CsPbF₃ (P2₁3, #198) was studied in DFT-r2SCAN, where its average volume per atom equals 23.3 Å³ per atom. As measured, CsPbF3 (Pm-3m) has a volume of 21.77 Å³/atom (diffraction).

Sm₂MnVO₆ (P2₁/c, #14) was studied in r²SCAN+U (remark: 4f moments left out), where its net magnetic moment μ equals 0.00 μ_B/atom.

Within DFT-r2SCAN, V3GaN (Cmcm) (no spin) is found to have a bulk elastic modulus of 203 GPa.

Within DFT-r2SCAN, EuSi(PO₄)₂ (C2/m, #12) (remark: the magnetic order is undecided) is found to have a net magnetic moment μ of 0.58 μ_B/atom.

Within r²SCAN+rVV10, Ti(SeO3)2 (P-3) is found to have a rigidity modulus of 27 GPa and a Young's modulus of 62 GPa.

Within DFT-r2SCAN, Li2Ca5B2N6 (P2/m) is found to have an E_f of -1.11 eV atom⁻¹.

YBiV₂O₈ (I4̄m2, #119) was studied in DD-r²SCANH with spin-orbit coupling, where its calculated VBM–CBM gap equals 4.59 eV. When Bi0.5Y0.5VO4 (alloy, I41/amd) is measured, the band gap is 2.7 eV (diffuse reflectance onset).

Within r²SCAN+U, NiFeF6 (P21/c) is found to have a mass density of 4.11 g/cm3 and a decomposition energy ΔEd (compound minus competing phases) of 21 meV/atom.

Within DFT-r2SCAN, Fe₇RhN (I4̄m2, #119) is found to have an E_f of -0.08 eV atom⁻¹.

Within DFT-r2SCAN, Sc₄Zr₃S₁₂ (P2/m, #10) is found to have a net magnetic moment μ of 0.00 μ_B/atom.

Within r²SCAN+rVV10, K4WO4Te (P3m1) is found to have a decomposition energy ΔEd (compound minus competing phases) of 55 meV/atom.

Within DFT-r2SCAN, Ce₂NiN₃ (Immm, #71) is found to have an average volume per atom of 13.2 Å³ per atom.